DFT results

wurtzite-stannite copper cadmium germanium sulfide [Pmn2_1, No. 31]; r²SCAN; ΔHf -0.52 eV/atom
B1 strontium oxide, at the r2SCAN geometry; RPA; ΔHf -3.03 eV/atom [experiment: formation enthalpy -589.1 kJ/mol (298 K)]
C15 LuRh2; optB86b-vdW; ΔHf -0.74 eV/atom
BaHgS2 [Pmc2_1, No. 26]; LAK; ΔHf -1.31 eV/atom
LuNi [Pnma, No. 62]; revPBE; ΔHf -0.48 eV/atom [experiment: formation enthalpy -95 kJ/mol (give or take 0.023, by high-temperature direct synthesis calorimetry)]
monoclinic lanthanum phosphate; r²SCAN; ΔHf -3.26 eV/atom [experiment: formation enthalpy -1912.5 kJ/mol (monoclinic, 298 K)]
rhodium(III) oxide [R-3c, No. 167]; LAK; ΔHf -1.09 eV/atom [experiment: Rh2O3 (phase not stated): formation enthalpy -383 kJ/mol (298 K)]
titanium tetrachloride [P2_1/c, No. 14]; GGA-PBEsol; ΔHf -1.62 eV/atom
cubic perovskite potassium niobate; optB88-vdW; ΔHf -2.82 eV/atom [experiment: KNbO3 (orthorhombic perovskite, Amm2): formation enthalpy -1336 kJ/mol (powder, 298 K, oxide melt solution calorimetry with thermochemical cycle)]
rhombohedral bismuth selenide [R-3m, No. 166]; r²SCAN, corrected for spin-orbit coupling; ΔHf -0.32 eV/atom [experiment: formation enthalpy -33.45 kcal/mol (298 K, thermochemical measurement)]
FeSi-type PdGa; LDA; ΔHf -0.70 eV/atom [experiment: formation enthalpy -143.2 kJ/mol, or -0.7421 eV/atom (powder, direct synthesis calorimetry)]
pyrite-type rhodium diselenide; r²SCAN+D4; ΔHf -0.47 eV/atom
B2 TiCo; r²SCAN; ΔHf -0.41 eV/atom [experiment: formation enthalpy -82.6 kJ/mol (298 K, direct synthesis calorimetry)]
Li3NiCoMnO6 [C2, No. 5]; GGA-PBE; ΔHf -1.59 eV/atom
Heusler Rh2MnSn [Fm-3m]; r²SCAN; ΔHf -0.59 eV/atom
perovskite potassium copper fluoride [I4/mcm, No. 140]; vdW-DF3-opt2; ΔHf -2.24 eV/atom